Computed values

We ran TM on Zn<sub>3</sub>Hg<sub>2</sub>SnTe<sub>6</sub> (space group C2, #5) (remark: doubtful: it includes the strain energy of another functional's geometry) and found that its formation energy is -0.15 eV per atom.

We ran r2SCAN on Ag<sub>2</sub>SiTe<sub>3</sub> (space group Cc, #9) and found that its formation energy is -0.10 eV per atom.

We ran LDA on MnFeB8 (space group P2/m) and found that its net magnetic moment μ is 0.04 μ_B/atom.

We ran MACE-MPA-0 (machine-learned potential) on Pd<sub>6</sub>Ta<sub>7</sub> (space group R-3m, #166) and found that its G<sub>VRH</sub> is 77.61 GPa, its Young's modulus (Voigt–Reuss–Hill average) is 209.4 GPa, its elastic stiffness constant C<sub>11</sub> is 375.6 GPa, its elastic stiffness constant C<sub>12</sub> is 186.3 GPa, its elastic stiffness constant C<sub>13</sub> is 153.5 GPa and its elastic stiffness constant C<sub>33</sub> is 346.0 GPa.

When BaKSb (space group F-43m, #216) is calculated with PBEsol, the CBM effective mass is 0.23 mₑ.

When Fe<sub>2</sub>Ca<sub>3</sub>O<sub>5</sub>Br<sub>2</sub> (space group I4/mmm, #139) is calculated with r2SCAN+D3(BJ), the mean atomic volume is 15.5 Å³/atom.

We ran mBEEF on BaSrMgGa2As4 (space group Cm) (remark: doubtful: the gap is so narrow that the bands may be crossed or inverted) and found that its calculated minimum direct band gap is 0.483 eV.

We ran HSE06 on Pb<sub>2</sub>Ag<sub>2</sub>LaCa (space group P-3m1, #164) and found that its mean atomic volume is 26.9 Å³/atom.

When ZrCdN<sub>2</sub> (space group P3m1, #156) is calculated with r2SCAN, the elastic stiffness constant C<sub>13</sub> is 93.48 GPa, the elastic stiffness constant C<sub>33</sub> is 332.2 GPa, the elastic stiffness constant C<sub>44</sub> is 25.48 GPa, the ν (Hill average) is 0.346, the v<sub>L</sub> (polycrystal) is 6.067 km s⁻¹ and the v<sub>t</sub> (polycrystal) is 2.947 km s⁻¹.

When WAs (space group P4/nmm, #129) is calculated with rVV10, the mean atomic volume is 16.8 Å³/atom.

When ordered Mg<sub>0.5</sub>Zn<sub>0.5</sub>O (space group P3m1, #156) is calculated with rSCAN, the calculated minimum direct band gap is 2.337 eV. In experiments on Mg0.5Zn0.5O (alloy, P63mc), the band gap is 4.5 eV (film).

We ran HSE06 on TaLi<sub>7</sub>O<sub>6</sub> (space group R3, #146) (sheared by +0.75% between the [0001] and [11-20] axes) and found that its avg. NN distance r<sub>NN</sub> is 1.916 Å, its shortest Li–X distance (X in the first shell) is 1.854 Å and its maximum distance from Li to its first-shell neighbors is 2.067 Å.

We ran LDA on a two-dimensional (2D) nanosheet of ordered PbSe<sub>0.5</sub>Te<sub>0.5</sub> and found that its calculated minimum direct band gap is 0.832 eV.

When ordered Rb<sub>0.25</sub>K<sub>0.75</sub>I (space group Cmmm, #65) is calculated with HSE06, the calculated E<sub>g</sub> is 4.84 eV.

When TlGeTe<sub>3</sub> (space group P2<sub>1</sub>/m, #11) (pressurized to 0.5 GPa) is calculated with PBEsol (remark: doubtful: the cells may differ in a second way, such as a distortion that only some of them made, so their differences needn't come from the stated change), the mean atomic volume is 29.0 Å³/atom.

We ran r2SCAN on NiCo<sub>2</sub>Fe<sub>4</sub>Mn (space group I4/mmm, #139) and found that its net magnetic moment μ is 2.37 μ_B/atom.